{"formula": "orthorhombic ordered Mg0.75Zn0.25Te0.875Se0.125", "sg": "Imm2", "case": "-2.25% biaxial strain in the (001) plane, other dimensions held", "xc": "HSE06@PBE", "theoretical energy gap [eV]": 1.0}
{"formula": "MgSnGe2Sb4", "sg": "Cm", "case": "-1.5% uniaxial strain along [010]", "xc": "MACE-MPA-0 (machine-learned potential)", "average volume per atom [Å3/atom]": 26}
{"formula": "β′-AgMg", "xc": "r2SCAN meta-GGA", "D(E) averaged from about 0.2 eV below to about 0.2 eV above EF [states/eV per atom]": 0.269, "average vF [10⁵ m/s]": 13.27}
{"formula": "zinc-blende CdSe", "sg": "F-43m", "xc": "DFT-LDA", "Poisson's ratio (Hill)": 0.395, "longitudinal sound speed in the polycrystalline material [km s⁻¹]": 3.606, "transverse elastic wave velocity in the polycrystal [km s⁻¹]": 1.505, "Debye temperature from elastic constants [K]": 169.2, "expt.": "CdSe (P63mc): Poisson's ratio = 0.37, longitudinal speed of sound = 3.86 km/s (300 K), transverse speed of sound = 1.54 km/s (300 K), Debye temperature = 181 K"}
{"formula": "Ba2SrHf3O9", "sg": "P4/mmm", "xc": "DFT (PBE)", "remark": "doubtful", "reciprocal of the direction-averaged inverse hole effective mass [m_0]": 1.194}
{"formula": "orthorhombic ordered Cd0.8Hg0.2Te", "sg": "Imm2", "case": "+0.5% uniaxial strain along [100]", "xc": "SevenNet-l3i5 (machine-learned potential)", "average volume per atom [Å3/atom]": 37}
{"formula": "orthorhombic lithium indium diselenide", "case": "-3% biaxial strain in the (010) plane, other dimensions held", "xc": "r2SCAN+rVV10", "effective mass of electrons [m_0]": 0.25}
{"formula": "orthorhombic CsCNSe", "sg": "Pnma", "xc": "DFT (PBEsol)", "crystallographic density Dx [g/cc]": 3.645, "nearest-neighbor distance averaged over all atoms [Å]": 1.832, "a-axis length [Å]": 8.084, "lattice constant b [Å]": 6.367, "c-axis length [Å]": 8.423, "Se-site bond distance averaged over the first neighbor shell [Å]": 1.790, "expt.": "a = 8.119, b = 6.339, c = 8.481 Å (single crystal, single-crystal X-ray diffraction, on the paper's own axes)"}
{"formula": "tetragonal AgInCr2O8", "sg": "I-4", "xc": "DFT (PBE)", "remark": "doubtful", "heat of formation [eV/atom]": -1.4}
{"formula": "tetragonal Cu2Co5Ni", "sg": "P4/mmm", "xc": "EAM (force field)", "GH [GPa]": 64.87, "VRH-averaged elastic modulus E [GPa]": 171.5, "elastic constant C11 [GPa]": 276.7, "elastic constant C12 [GPa]": 70.97, "elastic constant C13 [GPa]": 137.0, "elastic constant C33 [GPa]": 203.9}
{"formula": "Ba3SnO4", "case": "atomically thin sheet, on the lattice of Sr3SnO4", "xc": "DFT (PBE)", "remark": "doubtful", "E_vac − E_VBM [eV]": 2.8}
{"formula": "In3GaN3As", "sg": "Pm", "case": "-3.6% uniaxial strain along [100], other dimensions held", "xc": "r2SCAN meta-GGA", "nearest-neighbor distance averaged over all atoms [Å]": 2.125, "shortest As–X distance (X in the first shell) [Å]": 2.339, "distance from arsenic to the furthest atom in its first coordination sphere [Å]": 2.476}
{"formula": "tetragonal HfTeF2", "sg": "P4/mmm", "case": "-1% biaxial strain in the (001) plane", "xc": "DFT (PBEsol)", "remark": "without LO-TO splitting", "ω_max(Γ) [cm-1]": 493}
{"formula": "tetragonal KAlNb2O6", "sg": "P4/mmm", "case": "on the lattice of KScNb2O6", "xc": "r2SCAN meta-GGA", "D(E) averaged from about 0.2 eV below to about 0.2 eV above EF [states/eV per atom]": 0.186}
{"formula": "monoclinic FeCoNi2", "sg": "Cm", "case": "+3% biaxial strain in the (001) plane", "xc": "DFT-LDA", "net spin moment [μ_B/atom]": 1.3}
{"formula": "antiperovskite Fe3PdN", "case": "-1.5% biaxial strain in the (001) plane", "xc": "TPSS", "net spin moment [μ_B/atom]": 1.6}
{"formula": "rhombohedral ordered K0.5Li0.5SbF6", "sg": "R-3m", "xc": "DFT (PBEsol)", "crystallographic density Dx [g/cc]": 2.902, "nearest-neighbor distance averaged over all atoms [Å]": 1.957, "a-axis length [Å]": 5.737, "c-axis length [Å]": 31.17, "mean K-site bond distance (CN = 6) [Å]": 2.583}
{"formula": "monoclinic Fe3Pt3PdNi5", "sg": "Pm", "xc": "PET-OMat-S (machine-learned potential)", "remark": "without LO-TO splitting", "ω_max(Γ) [cm-1]": 243}
{"formula": "trigonal PdAl2Ge2", "sg": "P-3m1", "xc": "PET-OMat-S (machine-learned potential)", "GH [GPa]": 6.26, "VRH-averaged elastic modulus E [GPa]": 18.28, "elastic constant C11 [GPa]": 104.2, "elastic constant C12 [GPa]": 79.75, "elastic constant C13 [GPa]": 68.29, "elastic constant C33 [GPa]": 76.41}
{"formula": "tetragonal Hf2ZrNbO8", "sg": "P-4m2", "xc": "MACE-MPA-0 (machine-learned potential)", "heat of formation [eV/atom]": -3.3}
{"formula": "monoclinic ordered Ga0.8Al0.2P0.2As0.8", "sg": "Cm", "xc": "PET-OMat-S+D3(BJ) (machine-learned potential)", "remark": "without LO-TO splitting", "ω_max(Γ) [cm-1]": 369}
{"formula": "tetragonal CuHgCl4", "sg": "P-4m2", "xc": "PBE+D3(BJ)", "average volume per atom [Å3/atom]": 26}
{"formula": "wurtzite AlN", "sg": "P63mc", "case": "on the lattice of GaN", "xc": "PBEsol0", "theoretical minimum vertical band gap [eV]": 5.265, "expt.": "unstrained AlN (wurtzite, P63mc): band gap = 6.2 eV (298 K)"}
{"formula": "rhombohedral InAlO3", "sg": "R3c", "xc": "DFT-LDA", "effective mass of electrons [m_0]": 0.30}
{"formula": "trigonal WSTe", "sg": "P3m1", "xc": "PBE+D3(BJ)", "crystallographic density Dx [g/cc]": 9.256, "nearest-neighbor distance averaged over all atoms [Å]": 2.547, "a-axis length [Å]": 3.316, "c-axis length [Å]": 25.88, "mean W-site bond distance (CN = 6) [Å]": 2.572}
{"formula": "rhombohedral ordered Ga0.5Al1.5O3", "sg": "R-3", "case": "R-3 order with 50% unlike pairs", "xc": "r2SCAN meta-GGA", "remark": "doubtful: it includes the strain energy of another functional's geometry", "configurational energy (R3 ordering taken as zero) [meV atom⁻¹]": 3.305}
{"formula": "trigonal Nb5ZrN6", "sg": "P-3m1", "case": "on the lattice of Hf5ZrN6", "xc": "DFT (PBEsol)", "D(E) averaged from about 0.4 eV below to about 0.4 eV above EF [states/eV per atom]": 0.497}
{"formula": "zinc-blende cadmium telluride", "sg": "F-43m", "case": "+1% uniaxial strain along [001]", "xc": "DFT-LDA", "remark": "without LO-TO splitting", "ω_max(Γ) [cm-1]": 154, "expt.": "unstrained CdTe (F-43m): highest zone-centre phonon = 141 cm⁻¹ (Raman scattering)"}
{"formula": "orthorhombic MnFePt3Ni3", "sg": "Pmm2", "xc": "vdW-DF", "D(E) averaged from about 0.2 eV below to about 0.2 eV above EF [states/eV per atom]": 0.674, "spin polarization P close to the Fermi level [%]": -28.32, "max. atomic spin moment ms [μB]": 3.491}
{"formula": "cubic double perovskite strontium chromium rhenium oxide", "xc": "DFT (PBEsol)", "remark": "doubtful", "a-axis length [Å]": 7.766, "crystallographic density Dx [g/cc]": 7.224, "nearest-neighbor distance averaged over all atoms [Å]": 2.095, "shortest Sr–X distance (X in the first shell) [Å]": 2.746, "distance from strontium to the furthest atom in its first coordination sphere [Å]": 2.746, "expt.": "a = 7.815 Å (powder, X-ray diffraction)"}
{"formula": "trigonal SrZn2P2", "sg": "P-3m1", "xc": "PET-MAD-S 1.6 (machine-learned potential)", "average volume per atom [Å3/atom]": 20}
{"formula": "WN", "sg": "P63mc", "xc": "DFT (PBEsol)", "crystallographic density Dx [g/cc]": 14.18, "nearest-neighbor distance averaged over all atoms [Å]": 1.991, "a-axis length [Å]": 2.886, "c-axis length [Å]": 6.424, "mean W-site bond distance (CN = 4) [Å]": 2.047, "expt.": "WN (phase not stated): density = 15940 kg/m³, or 15.94 g/cm³"}